Y2Co3Ge (R-3m), neutral carbon in an interstitial position, 24-atom cell / TM / spin polarization ratio near the Fermi energy -9.93 % / total spin moment per cell 2.425 μB / highest spin moment of any atom 1.026 μB
MnRhPt6 (I4/mmm), silver atom occupying a rhodium lattice site, 1 in 4 / OFR2 (remark: doubtful: the smearing may have much effect on the result) / spin polarization ratio near the Fermi energy -0.62 % / total spin moment per cell 1.071 μB
MnNi2Ga3 (P4/mmm), (110) surface, 7.7 Å film / DFT-HSE06 / spin polarization ratio near the Fermi energy -10.57 % / highest spin moment of any atom 4.256 μB
KTiF2Cl2 (P4/mmm), neutral potassium self-interstitial, 24-atom cell / DFT-r2SCAN / spin polarization ratio near the Fermi energy 99.82 % / total spin moment per cell 5 μB / highest spin moment of any atom 0.935 μB
Sr4MoVO8 (Cmmm), neutral strontium vacancy (site 2 of 2), 28-atom cell / DFT-HSE06 (remark: doubtful) / spin polarization ratio near the Fermi energy 68.65 % / total spin moment per cell 4 μB
TiTaV2O6 (R3), molybdenum atom occupying a vanadium lattice site (site 1 of 2), 1 in 8 / rMS-RPBEl / spin polarization ratio near the Fermi energy -15.75 % / total spin moment per cell 19 μB / highest spin moment of any atom 2.408 μB
Heusler Co2FeSi, platinum atom occupying a silicon lattice site, 1 in 8 / DFT-PBEsol / spin polarization ratio near the Fermi energy -57.65 % / highest spin moment of any atom 2.733 μB
Sc5Co4Ga (P4/mmm), (110) surface, 8.8 Å film / DFT-HSE06 (remark: doubtful) / spin polarization ratio near the Fermi energy -12.39 %
iron (Fm-3m) / DFT-PBEsol / spin polarization ratio near the Fermi energy -5.56 %
Ba3ScTi2O9 (P-3m1) / DFT-r2SCAN (remark: doubtful) / spin polarization ratio near the Fermi energy -41.51 %
CaMnSb2 (P4/nmm), neutral manganese on the antimony site (4-fold site), 32-atom cell / DFT-r2SCAN (remark: not the ground state) / spin polarization ratio near the Fermi energy -8.10 % / highest spin moment of any atom 4.420 μB
MgZn2-type UNi2 / DFT-PBEsol / spin polarization ratio near the Fermi energy 24.40 % / highest spin moment of any atom 1.055 μB
FePt5 (P4/mmm), (110) surface, 7.7 Å film / DFT (LDA) / spin polarization ratio near the Fermi energy -6.14 % / highest spin moment of any atom 3.161 μB
ScHfCuGa (F-43m), (110) surface, 9.2 Å film / DFT-r2SCAN / spin polarization ratio near the Fermi energy 14.72 %
YZrCo2 (P4/mmm), (110) surface, 4.5 Å film / DFT-HSE06 / spin polarization ratio near the Fermi energy 3.97 %
GeTiTe3 (R-3), two-dimensional (2D) nanosheet, 1 layer / rMS-RPBEl (remark: doubtful) / spin polarization ratio near the Fermi energy 65.62 %
Ca2Cr3O8 (C2/m), neutral Ca vacancy, 26-atom cell / DFT-r2SCAN / spin polarization ratio near the Fermi energy 100 % / total spin moment per cell 10 μB / highest spin moment of any atom 1.867 μB
Sr2Ni3, thin (100)-oriented layer, about 8 Å thick, with Ca for the outermost Sr / HISS / spin polarization ratio near the Fermi energy -1.72 % / highest spin moment of any atom 0.942 μB
B2 PdCu (Pm-3m), chromium atom occupying a copper lattice site, 1 in 16 / DFT-PBEsol / spin polarization ratio near the Fermi energy 15.00 % / total spin moment per cell 2.672 μB / highest spin moment of any atom 2.567 μB
FeCo3Ge (Cmcm), (001) surface, 4.0 Å film / DFT-r2SCAN (remark: doubtful) / spin polarization ratio near the Fermi energy -27.88 %
CaFeGe2O6 (C2/c) / DFT-r2SCAN / spin polarization ratio near the Fermi energy -94.58 % / highest spin moment of any atom 3.680 μB [expt.: ordered moment 4.4 μB (for Fe, 4 K, neutron powder diffraction)]
barium hexafluororhodate(IV) (R-3m) / DFT (LDA) (remark: doubtful: the smearing may have much effect on the result) / spin polarization ratio near the Fermi energy -42.03 % / highest spin moment of any atom 0.583 μB
CrIr3 (P6_3/mmc), (0001) surface, 8.5 Å film / DFT-PBEsol / spin polarization ratio near the Fermi energy 11.54 % / highest spin moment of any atom 1.795 μB
UO2 (Fm-3m), Cl substituting for O, 1 in 16 / PBEsol+U (remark: doubtful) / spin polarization ratio near the Fermi energy 99.90 %
ferric oxide (R-3c), copper atom occupying an iron lattice site, 1 in 16 / DFT-PBEsol / spin polarization ratio near the Fermi energy -71.28 % / total spin moment per cell 17 μB / highest spin moment of any atom 1.054 μB
Co3Ag2Cu3 (Cm), neutral copper vacancy (next to 2 Ag, 6 Co and 4 Cu), 24-atom cell / HSE12 (remark: doubtful: the cells may be in different spin or electronic states, so their differences needn't come from the stated change) / spin polarization ratio near the Fermi energy -18.32 % / total spin moment per cell 18.32 μB / highest spin moment of any atom 2.318 μB
Ni2AuZn, thin (100)-oriented layer, about 8 Å thick (on the ordered crystal's own axes), with Cu for the outermost Au / DFT-r2SCAN / spin polarization ratio near the Fermi energy -51.68 % / highest spin moment of any atom 0.444 μB
ordered CuCoCl3I0.5Br0.5 (P1) / DFT-PBEsol (remark: doubtful) / spin polarization ratio near the Fermi energy -41.49 %
FeRh2Al8, thin (001)-oriented layer, about 11 Å thick (on the ordered crystal's own axes), with Ga for the outermost Al / DFT-HSE06 (remark: doubtful) / spin polarization ratio near the Fermi energy 6.53 %
Ca5Ir3O12 (P-62m), Mn substituting for Ir, 1 in 6 / DFT-PBEsol / spin polarization ratio near the Fermi energy 9.50 % / total spin moment per cell 1.134 μB / highest spin moment of any atom 2.533 μB
Ba2MnZn2As2O2 (I4/mmm), neutral arsenic vacancy, 36-atom cell / DFT-PBEsol (remark: doubtful) / spin polarization ratio near the Fermi energy -28.85 %
MgSc2Co (P4/mmm), (110) surface, 6.6 Å film / DFT-HSE06 / spin polarization ratio near the Fermi energy -35.84 % / highest spin moment of any atom 1.551 μB